| crystal | space group | case | method | formation energy [eV/atom] | lab value |
|---|---|---|---|---|---|
| rutile F₂Fe | - | - | BEEF-vdW | -2.1 | formation enthalpy = -706 kJ/mol (TiO2 type) |
| mullite-type AlBO₄Pb | - | - | rVV10 | -2.5 | - |
| beryl (Al₂Be₃O₁₈Si₆) | - | - | revPBE+D3 | -2.7 | formation enthalpy = -9007 kJ/mol (beryl, 298 K) |
| Li₂SO₄·H₂O | P2₁ | - | HSE06 | -1.7 | formation enthalpy = -1730 kJ/mol for Li2SO4(H2O) (monoclinic, 298 K) |
| chalcopyrite As₂SiZn | I4̄2d | - | PBE+D3 | -0.2 | formation enthalpy = -92.9 kJ/mol, or -0.241 eV/atom |
| columbite Nb₂NiO₆ | - | - | MS2 | -2.4 | - |
| F₃In | R3̄c | - | revPBE | -2.4 | formation enthalpy = -1189.9 kJ/mol, or -3.0831 eV/atom (298 K) |
| Ga₃Ge₂O₁₀Pr₃S₃ | P6̄2c | - | HSE06 | -2.2 | - |
| BaMn2Sb2 | I4/mmm | - | optB86b-vdW | -0.4 | - |
| FeGe2 | I4/mcm | - | PBE | -0.1 | - |
| Ba₂Cu₃O₇Y | Pmmm | - | PBE+D3 | -1.9 | formation enthalpy = -2660 kJ/mol (solution calorimetry) |
| Ga₂Y | P6/mmm | - | r²SCAN+D4 | -0.8 | formation enthalpy = -204 kJ/mol (give or take 0.024, by direct synthesis calorimetry) |
| bertrandite (Be₄H₂O₉Si₂) | - | - | optB88-vdW | -2.7 | - |
| Ag₂KS₃Sb | P1̄ | - | optB88-vdW | -0.5 | - |
| BCMo₂ | Cmcm | - | revPBE+D3 | -0.3 | - |
| CsCl-type BrTl | - | r2SCAN+rVV10 optimized structure | RPA | -1.0 | formation enthalpy = -173.2 kJ/mol (298.15 K) |